Simulation summary

crystal & symmetry & system & experiment & method & result \\
\hline
CsNa$_2$PSe$_4$ & No. 121 & - & - & DFT-PBEsol & ρ$_{calc}$ 3.595 g/cm3; average distance from each atom to its closest neighbor 2.567 Å; length of lattice vector a 7.439 Å; lattice constant c 8.776 Å; mean distance between the phosphorus site and the 4 closest atoms 2.217 Å \\
WMoIrRh & No. 47 & - & - & DFT (LDA) & average DOS within approximately ±0.2 eV of the Fermi level 0.456 states/eV per atom; mean Fermi velocity ⟨v$_F$⟩ 7.317 10⁵ m/s \\
FePdSb & No. 129 & 90° spiral spin structure & - & DFT (LDA) & net spin moment 0.00 μB per atom \\
C16H8F6O6S2 & P-1 & - & volume = 11.34 Å³/atom (100 K, diffraction) & r2SCAN+D3(BJ) & volume 11.1 Å³ per atom \\